CdSnO3 (space group C2/m), neutral Sn-on-Cd antisite, 30-atom cell / DFT (PBE) / computed widest gap near the Fermi level: 0.572 eV / computed gap between filled and empty levels: 0.572 eV; vs lab value: undoped CdSnO3 (perovskite): band gap 3.0 eV
Ga2Al3Sb5 (space group Cm, No. 8) / DFT (r2SCAN) / computed widest gap near the Fermi level: 0.885 eV / computed gap between filled and empty levels: 0.885 eV
Rb3InS3 (space group C2/m) / HSE06@PBE / computed widest gap near the Fermi level: 3.425 eV / computed gap between filled and empty levels: 3.425 eV
zincite (ZnO) / DFT (PBE) / computed widest gap near the Fermi level: 0.743 eV / computed gap between filled and empty levels: 0.743 eV; vs lab value: band gap 3.35 eV (hexagonal)
SbScSe2Te (space group R3m, No. 160), point defect S_{Te}, substitution level 1/7 / hybrid DFT (HSE06) / computed widest gap near the Fermi level: 0.811 eV / computed gap between filled and empty levels: 0.811 eV
InGa2AlO6 (space group R3), neutral In vacancy, 40-atom cell / DFT (r2SCAN) / computed widest gap near the Fermi level: 2.878 eV / computed gap between filled and empty levels: 0.183 eV
Ruddlesden–Popper Sr3Ti2O7, neutral point defect Vac_{O} (site 3 of 3), supercell of 24 atoms / PBEsol+U / computed widest gap near the Fermi level: 2.107 eV / computed gap between filled and empty levels: 0.000 eV; vs lab value: undoped Sr3Ti2O7 (layered perovskite, I4/mmm): band gap 3.2 eV
InSb3S6 (space group Cm, No. 8), neutral point defect Vac_{S} (site 1 of 6), supercell of 30 atoms / HSE06@PBE (remark: doubtful: the step to a band edge, which was taken from another method's bands, may not hold here) / computed widest gap near the Fermi level: 0.546 eV / computed gap between filled and empty levels: 0.546 eV
AlGa2N3 (space group Imm2, No. 44), neutral point defect Vac_{Al}, supercell of 30 atoms / DFT (PBEsol) / computed widest gap near the Fermi level: 1.625 eV / computed gap between filled and empty levels: 0.407 eV; vs lab value: AlGa2N3 (alloy, P63mc): band gap 4.09 eV (film, photoluminescence peak)
WMo3Se6Te2 (space group P3m1, No. 156), point defect Bi_{Te} (site 1 of 2), substitution level 1/6 / DFT (PBEsol) / computed widest gap near the Fermi level: 0.374 eV / computed gap between filled and empty levels: 0.000 eV
HfZrS4 (space group P-3m1, No. 164), point defect Sb_{Zr}, substitution level 1/4 / hybrid DFT (HSE06) (remark: doubtful) / computed widest gap near the Fermi level: 0.554 eV / net spin moment of the cell: 0.500 μB / largest spin moment on one atom: 0.075 μB
NbOI2 (space group C2, No. 5) / HSE06@PBE / computed widest gap near the Fermi level: 1.641 eV / computed gap between filled and empty levels: 1.641 eV; vs lab value: NbOI2 (C2): optical gap 1.74 eV (nanostructure, 100 nm, optical absorption)
GeBiSbSe4 (space group R3m, No. 160) / rev-vdW-DF2 / computed widest gap near the Fermi level: 0.313 eV / computed gap between filled and empty levels: 0.313 eV
vacancy-ordered double perovskite Rb2SnBr6, point defect Pb_{Sn}, substitution level 1/4 / HSE06@PBE / computed widest gap near the Fermi level: 2.021 eV / computed gap between filled and empty levels: 1.730 eV
LiAlSe2 (space group R-3m, No. 166) / MS2 / computed widest gap near the Fermi level: 2.058 eV / computed gap between filled and empty levels: 2.058 eV; vs lab value: LiAlSe2 (Pna21): band gap 3.6 eV (powder, optical band gap)
In2Ga2SSe3 (space group P3m1, No. 156) / HSE03 / computed widest gap near the Fermi level: 1.232 eV / computed gap between filled and empty levels: 1.232 eV
HfSi3O8 (space group C2/m, No. 12) / SCAN / computed widest gap near the Fermi level: 4.070 eV / computed gap between filled and empty levels: 4.070 eV
YGe2InTe5 (space group P3m1), neutral Te vacancy (next to 3 Ge and 3 Y), 36-atom cell / DFT (r2SCAN) / computed widest gap near the Fermi level: 0.285 eV / computed gap between filled and empty levels: 0.000 eV
Na2Ga2Se3 (space group C2/m, No. 12), point defect Cl_{Se} (site 1 of 2), substitution level 1/12 / DFT (PBE) (remark: doubtful: the moment doesn't fit the electron count, so bands are partly filled on this k-mesh) / computed widest gap near the Fermi level: 0.821 eV / computed gap between filled and empty levels: 0.000 eV
brookite TiO2, point defect Zr_{Ti}, substitution level 1/16 / DFT (r2SCAN) / computed widest gap near the Fermi level: 2.806 eV / computed gap between filled and empty levels: 2.806 eV; vs lab value: undoped TiO2 (brookite, Pbca): band gap 3.2 eV (direct)
Hf4SnGeSi2O16 (space group P-4m2), neutral O interstitial, 24-atom cell / PBE0@PBE / computed widest gap near the Fermi level: 5.343 eV / computed gap between filled and empty levels: 5.343 eV
Mg2InAl3O8 (space group Cm, No. 8), neutral point defect Vac_{O} (site 7 of 8), supercell of 56 atoms / DFT (PBE) / computed widest gap near the Fermi level: 1.859 eV / computed gap between filled and empty levels: 1.859 eV
α-Si3N4 (space group P31c, No. 159) / PBE0 / computed widest gap near the Fermi level: 6.888 eV / computed gap between filled and empty levels: 6.888 eV; vs lab value: optical gap 5.6 eV (powder, diffuse reflectance edge)
SiO2 (space group C2, No. 5), point defect F_{O} (site 4 of 5), substitution level 1/16 / LAK / computed widest gap near the Fermi level: 5.534 eV / computed gap between filled and empty levels: 0.000 eV; vs lab value: undoped SiO2 (α-quartz, P3121): band gap 8.9 eV